{"formula": "tetragonal HfSnSi2O8", "sg": "#119", "xc": "PBEsol", "orientationally averaged electronic relative permittivity ε_r,∞": 3.975, "long-wavelength index of refraction (isotropic average)": 1.994, "double refraction (n_e − n_o)": 0.036}
{"formula": "cubic LiZnP", "sg": "#216", "xc": "PBEsol", "remark": "doubtful", "orientationally averaged electronic relative permittivity ε_r,∞": 10.01, "long-wavelength index of refraction (isotropic average)": 3.164}
{"formula": "tetragonal Li2AgNbS4", "sg": "#111", "xc": "PBEsol", "orientationally averaged electronic relative permittivity ε_r,∞": 3.743, "long-wavelength index of refraction (isotropic average)": 1.935, "double refraction (n_e − n_o)": 0.299}
{"formula": "tetragonal NaLiCl2", "sg": "#123", "xc": "PBEsol", "orientationally averaged electronic relative permittivity ε_r,∞": 2.770, "long-wavelength index of refraction (isotropic average)": 1.664, "double refraction (n_e − n_o)": 0.000}
{"formula": "K4IBr2Cl", "sg": "I4/mmm", "xc": "PBEsol", "orientationally averaged electronic relative permittivity ε_r,∞": 2.996, "long-wavelength index of refraction (isotropic average)": 1.731, "double refraction (n_e − n_o)": -0.007}
{"formula": "YInSc2N4", "sg": "Pmm2", "xc": "LDA", "remark": "doubtful", "orientationally averaged electronic relative permittivity ε_r,∞": 11.12, "long-wavelength index of refraction (isotropic average)": 3.335}
{"formula": "rhombohedral GaAlN2", "sg": "#166", "measured": "Al0.5Ga0.5N (alloy, P63mc): electronic permittivity 4.4 (film, in the basal plane, infrared ellipsometry)", "xc": "PBE", "orientationally averaged electronic relative permittivity ε_r,∞": 6.506}
{"formula": "Sn3SiGe2C6", "sg": "Cm", "xc": "PBE", "orientationally averaged electronic relative permittivity ε_r,∞": 9.060}
{"formula": "cubic CsCaBr3", "xc": "PBEsol", "orientationally averaged electronic relative permittivity ε_r,∞": 3.021, "long-wavelength index of refraction (isotropic average)": 1.738, "double refraction (n_e − n_o)": 0.000}
{"formula": "orthorhombic Bi2Se2S", "sg": "#62", "xc": "PBEsol", "remark": "doubtful", "orientationally averaged electronic relative permittivity ε_r,∞": 18.45, "long-wavelength index of refraction (isotropic average)": 4.295}
{"formula": "LiPSe2", "sg": "Cc", "xc": "PBE", "remark": "doubtful", "orientationally averaged electronic relative permittivity ε_r,∞": 9.019, "long-wavelength index of refraction (isotropic average)": 3.003}
{"formula": "tetragonal Hf2ZrTiO8", "sg": "#82", "xc": "PBEsol", "orientationally averaged electronic relative permittivity ε_r,∞": 5.575, "long-wavelength index of refraction (isotropic average)": 2.361, "double refraction (n_e − n_o)": -0.140}